First-principles data

1. Nb₂RuCu in Cmmm, No. 65: DFT (PBEsol) atomic volume 15 Å³/atom
2. Sr₄CdO₅ in I4/mmm, No. 139: PBEsol+D3(BJ) atomic volume 16 Å³/atom
3. TeSO₆ in R3̄, No. 148: DFT (PBEsol) atomic volume 10 Å³/atom
4. ordered TiZnIn₀.₅Ga₀.₅ in P6̄m2, No. 187: DFT (r2SCAN) atomic volume 16 Å³/atom
5. ordered Mg₀.₅Zn₀.₅S₀.₇₅Se₀.₂₅ in P3m1, No. 156, -1% uniaxial strain along [11-20]: hybrid DFT (HSE06) atomic volume 22 Å³/atom
6. SnTiO₃ in P2₁/m, No. 11, +1.2% biaxial strain in the (010) plane: r2SCAN+rVV10 atomic volume 14 Å³/atom
7. CoAgTe₄ in P2/m, No. 10: hybrid DFT (HSE06) atomic volume 26 Å³/atom
8. Mg₂VO₃ in C2/m, No. 12: MS1 atomic volume 10 Å³/atom
9. Zr2CuZn6 in P6/mmm: PET-OMAD-S (machine-learned potential) atomic volume 15 Å³/atom
10. PbCd₅Se₆ in R3, No. 146: DFT (PBEsol) atomic volume 30 Å³/atom
11. SnPb₂SSe₂ in P3̄m1, No. 164: MACE-MPA-0 (machine-learned potential) atomic volume 28 Å³/atom
12. ordered Hf₀.₂₅Zr₀.₅Ti₀.₂₅N in P6̄m2, No. 187: DFT (r2SCAN) atomic volume 11 Å³/atom
13. β-CuCNS in R3m, No. 160: hybrid DFT (HSE06) atomic volume 18 Å³/atom; vs measured: CuCNS (Pbca): volume = 16.53 Å³/atom (diffraction)
14. GeSi₅ in P3m1, No. 156, -0.75% biaxial strain in the (0001) plane: Tersoff (force field) atomic volume 20 Å³/atom
15. KZrF5 in Immm: DFT (LDA) atomic volume 19 Å³/atom; vs measured: KZrF5 (P-1): volume = 13.64 Å³/atom (293 K, diffraction)
16. CdY₂PbO₆ in R3, No. 146: DFT (LDA) atomic volume 14 Å³/atom
17. MgCu₂SnTeSe₃ in Cm, No. 8: MACE-MPA-0 (machine-learned potential) atomic volume 26 Å³/atom
18. chalcopyrite AgGaTe₂: optB88-vdW atomic volume 31 Å³/atom; vs measured: volume = 29.51 Å³/atom (diffraction)
19. L12 Ni₃Co in Pm3̄m, No. 221: hybrid DFT (HSE06) atomic volume 11 Å³/atom
20. ordered Cd₀.₂₅Hg₀.₇₅Te in P4̄m2, No. 115: DFT (r2SCAN) atomic volume 35 Å³/atom
21. ordered In₀.₅Ga₀.₅P₀.₅Sb₀.₅ in Pmm2, No. 25: hybrid DFT (HSE06) atomic volume 27 Å³/atom
22. NaLaIn₂Cl₆ in R3, No. 146: hybrid DFT (HSE06) atomic volume 33 Å³/atom
23. Cs2Se in Fdd2: hybrid DFT (HSE06) atomic volume 49 Å³/atom
24. Mg₂Hg₄Se₅S in Cm, No. 8: BEEF-vdW atomic volume 29 Å³/atom
25. KBeSb in P6₃/mmc, No. 194: PET-OMat-S (machine-learned potential) atomic volume 28 Å³/atom
26. Pb3ZnS3Te in R3m: r2SCAN+rVV10 atomic volume 28 Å³/atom
27. FrLuSe2 in R-3m, -0.8% biaxial strain in the (10-10) plane: DFT (PBEsol) atomic volume 30 Å³/atom
28. ordered Si₀.₅Ge₀.₅ in R3, No. 146, at 7.5 GPa: DFT (PBEsol) atomic volume 18 Å³/atom
29. Al₂NP in P3m1, No. 156, at 1.5 GPa: mBEEF atomic volume 15 Å³/atom
30. AgAuZnSiSe₄ in I4̄, No. 82: hybrid DFT (HSE06) atomic volume 24 Å³/atom
31. NaLiPd3O4 in Imm2: DFT (r2SCAN) atomic volume 12 Å³/atom
32. SrLaPt₂P₂ in P3̄m1, No. 164: vdW-DF3-opt2 atomic volume 21 Å³/atom